Simulation summary

With HSE06+D3, we obtain for TaKOBr4 (C2, monoclinic) a calculated minimum vertical gap between the valence and conduction bands of 3.31 eV, a volumetric mass density of 5.05 g/cm³ and a ΔE vs. competing phases of -11 meV/atom.
Calculations on ZrLi2S3 (C2/c, monoclinic) with HSE06 yield a calculated minimum vertical gap between the valence and conduction bands of 2.05 eV.
With r²SCAN+rVV10, we obtain for NbTlOF4 (C2, monoclinic) a calculated minimum vertical gap between the valence and conduction bands of 4.36 eV.
Calculations on ThLa2O4Se (P4/mmm, tetragonal) with HSE06 yield a calculated minimum vertical gap between the valence and conduction bands of 3.52 eV.
Calculations on ZrRb2Br2Cl4 (I4/m, tetragonal) with HSE06 yield a calculated minimum vertical gap between the valence and conduction bands of 4.35 eV. Experiment gives ZrRb2Br2Cl4 (alloy, Fm-3m) an optical gap of 3.78 eV (optical band gap).
Calculations on Ag2TiCl6 (P-31m) with r²SCAN+rVV10 yield a calculated minimum vertical gap between the valence and conduction bands of 1.55 eV.
With HSE06, we obtain for Pb2BaF6 (I4/mmm, tetragonal) a calculated minimum vertical gap between the valence and conduction bands of 6.06 eV.
With HSE06, we obtain for YLiRb2Br6 (I4/m, tetragonal) a calculated minimum vertical gap between the valence and conduction bands of 5.49 eV.
Calculations on Cd3I4Br2 (Pmmn, orthorhombic) with HSE06 yield a calculated minimum vertical gap between the valence and conduction bands of 3.28 eV.
Calculations on K2(ClF4)(HF2) (P-1) with HSE06 yield a calculated minimum vertical gap between the valence and conduction bands of 6.12 eV and a volumetric mass density of 2.15 g/cm³.
With HSE06, we obtain for ZnRa2N2 (I4/mmm, tetragonal) a calculated minimum vertical gap between the valence and conduction bands of 1.14 eV and a calculated band gap in the presence of spin-orbit coupling of 0.97 eV.
With HSE06, we obtain for K3Cu3As2 (R-3m) a calculated minimum vertical gap between the valence and conduction bands of 2.05 eV.
With r²SCAN+D4, we obtain for beta-As2Te3 (R-3m) a calculated minimum vertical gap between the valence and conduction bands of 0.38 eV. In the lab, As2Te3 (monoclinic, C2/m) shows a band gap of 1.0 eV (0 K).
With HSE06, we obtain for In3CuTl2S6 (R3m, rhombohedral) a calculated minimum vertical gap between the valence and conduction bands of 1.65 eV.
Calculations on HgMgNa2Sb2 (P-4m2, tetragonal) with r²SCAN yield a calculated minimum vertical gap between the valence and conduction bands of 0.13 eV.
With HSE06, we obtain for TlICl (P4/nmm, tetragonal) a calculated minimum vertical gap between the valence and conduction bands of 1.92 eV.